Computed values

With PET-OMat-S (machine-learned potential), we obtain for In3WO3F3 (R3) an average volume per atom of 18.6 Å³/atom.

With DFT-PBEsol, we obtain for B2Ga3NP4 (R3m) a polycrystalline shear modulus in the Voigt-Reuss-Hill approximation of 79.61 GPa, an aggregate Young's modulus Y (VRH) of 195.5 GPa, an elastic constant C11 of 221.2 GPa, an elastic constant C12 of 61.79 GPa, an elastic constant C13 of 56.94 GPa and an elastic constant C33 of 290.8 GPa.

With r²SCAN+D3(BJ), we obtain for substitutional arsenic on the sulfur site in SSeSi (P-1) (1 out of 12) a lattice parameter a of 6.169 Å, a b lattice parameter of 6.738 Å, a lattice parameter c of 7.645 Å, a mean dopant–neighbour distance over the 2 closest atoms of 2.352 Å and a per-atom volume change ΔV/V0 of 0.449 %.

Calculations on a thin film exposing the (100) face of Ni2Si (approximately 8 Å thick) with DFT (LDA) yield a DOS near EF (about ±0.2 eV) of 0.363 states/eV per atom.

Calculations on PSnSr4 (P4/mmm) with WC (remark: doubtful: it includes the strain energy of another functional's geometry) yield a formation energy from the elements of -0.73 eV atom⁻¹.

With MS-PBEl, we obtain for Co substituting for Ni in MgNi2P2 (I4/mmm) (1 in 10) a DOS near EF (about ±0.4 eV) of 0.444 states/eV per atom.

Calculations on B2Cr3(101) (P4/mbm) (t_film = 5.1 Å) with DFT-PBEsol (remark: doubtful) yield a mean NN distance of 1.975 Å, a film thickness measured between the outermost atomic centers of 4.385 Å and a closest atom–atom distance of 1.731 Å.

With hybrid DFT (HSE06), we obtain for the (110) surface of GdPtSi (I41md) (4.3 Å film) (remark: doubtful: it includes the strain energy of another functional's geometry) a surface formation energy of 1.79 J/m².

Calculations on Ge substituting for Si (next to 3 Fe and 6 Ti) in TiFeSi (P-62m) (1 in 9) with DFT-PBEsol yield a net spin magnetization integrated over the cell of 6.769 μ_B and a maximum local spin moment of 0.890 μ_B.

With r²SCAN+rVV10, we obtain for a neutral Co-on-Zr antisite in Zr2IrCo (R-3m) (32-atom cell) a DOS near EF (about ±0.4 eV) of 0.504 states/eV per atom, a spin polarisation of the electronic states near the Fermi level of -4.63 %, a net spin magnetization integrated over the cell of 2.729 μ_B and a maximum local spin moment of 2.233 μ_B.

Calculations on AuPt2Sr6(10-10) (P-31m) (t_film = 12.9 Å) with r²SCAN+rVV10 yield a surface formation energy of 0.76 J/m².

Calculations on a neutral selenium vacancy defect (site 1 of 5) in ordered Hf0.2Zr0.8Se2 (C2/m) (30-atom host supercell, chemical potentials taken from the elemental phases) with DFT (LDA) (remark: doubtful: it includes the strain energy of another functional's geometry) yield an E_form of 3.26 eV.

Calculations on In2SbTi5(100) (I4/mmm) (t_film = 4.1 Å) with HSE12s yield a calculated band gap of 0.00 eV.

Calculations on the (10-11) surface of Nb4Rh (R-3m) (11.4 Å film) with DFT-PBEsol yield an E_vac − EF of 3.79 eV.

Calculations on Ga substituting for Si (site 4 of 4) in Sn4Si4CGe7 (P1) (1 in 8) with PET-OMat-S (machine-learned potential) yield a substitutional energy of 0.01 eV.

Calculations on the (001) surface of Sc3Se (Cmcm) (4.2 Å film) with DFT-PBEsol yield a surface formation energy of 1.62 J/m².

With DFT-PBEsol, we obtain for Cr16MoNb4V3 (P-43m) a formation energy from the elements of 0.02 eV atom⁻¹.

Calculations on IrNb (P2_1/m) with SevenNet-l3i5 (machine-learned potential) (remark: doubtful: it relaxed to a cell whose proportions differ from the given one's by over 8%) yield an average volume per atom of 16.4 Å³/atom. Experiment gives IrNb (P4/mmm) a volume of 15.66 Å³/atom (diffraction).

With hybrid DFT (HSE06), we obtain for BaO6Sr5(010) (C2/m) (t_film = 5.5 Å) a mean NN distance of 2.527 Å, a film thickness measured between the outermost atomic centers of 3.486 Å and a closest atom–atom distance of 2.500 Å.

With hybrid DFT (HSE06), we obtain for a neutral nitrogen vacancy defect (next to 2 Ti and 4 Zr) in ordered Hf0.375Zr0.375Ti0.25N (Cm) (48 atoms per supercell) a DOS near EF (about ±0.4 eV) of 0.307 states/eV per atom.

With r²SCAN+SOC, we obtain for substitutional lead on the antimony site in Ni3Sb (Pm-3n) (1 out of 8) (remark: doubtful: it includes the strain energy of another functional's geometry) a substitutional energy of 1.41 eV.

With DFT (r2SCAN), we obtain for V substituting for Mg in MgMoN2 (P63/mmc) (1 in 8) a lattice parameter a of 2.909 Å, a lattice parameter c of 10.56 Å, a mean dopant–neighbour distance over the 6 closest atoms of 2.161 Å and a per-atom volume change ΔV/V0 of 0.301 %.

With PBEsol+D3, we obtain for CdO2Rb2(001) (Pbcn) (t_film = 9.4 Å) an ionization energy of 2.88 eV.

Calculations on AuBa4Sr(010) (P2_1/m) (t_film = 12.5 Å) with DFT (r2SCAN) yield a surface formation energy of 0.36 J/m².

Calculations on Au substituting for Mn (site 2 of 3) in Mn3WO6 (R3) (1 in 12) with vdW-DF-cx yield a calculated largest energy gap near the Fermi level of 0.439 eV and a calculated HOMO-LUMO energy gap ΔEHL of 0.000 eV.

With DFT (r2SCAN), we obtain for Pd substituting for Cu (next to 3 Ga and 6 La) in LaCuGa (P31m) (1 in 18) a substitutional energy of -1.41 eV.

Calculations on the (110) surface of La3NTeSe (P21/m) (11.4 Å film) with HSE03 (remark: doubtful: it includes the strain energy of another functional's geometry) yield a surface formation energy of 0.66 J/m².

Calculations on NbPSc (Pnma) with DFT-PBEsol yield an average volume per atom of 16.6 Å³/atom.

Calculations on substitutional phosphorus on the oxygen site (site 1 of 4) in Cd3KLiO4 (Cm) (1 out of 12) with DFT-PBEsol yield a net spin magnetization integrated over the cell of 1 μ_B and a maximum local spin moment of 0.349 μ_B.

Calculations on W substituting for Mo (next to 4 S and 2 Se) in Mo3VS4Se4 (Imm2) (1 in 6) with GFN1-xTB (tight binding) (remark: doubtful: it relaxed to a cell whose proportions differ from the given one's by over 8%) yield a DOS near EF (about ±0.4 eV) of 0.497 states/eV per atom.

With DFT (r2SCAN), we obtain for TaTi4W13 (Cm) (dopants far apart) (remark: doubtful: the reference from which the result counts may be unsound) an energy change ΔE on forming the pair from isolated defects of 0.048 eV.

Calculations on Ba5Ta4O15 (P-3m1) with DD-r²SCANH yield a calculated largest energy gap near the Fermi level of 5.413 eV and a calculated HOMO-LUMO energy gap ΔEHL of 5.413 eV. Experiment gives it a band gap of 3.9 eV (layered perovskite type, powder).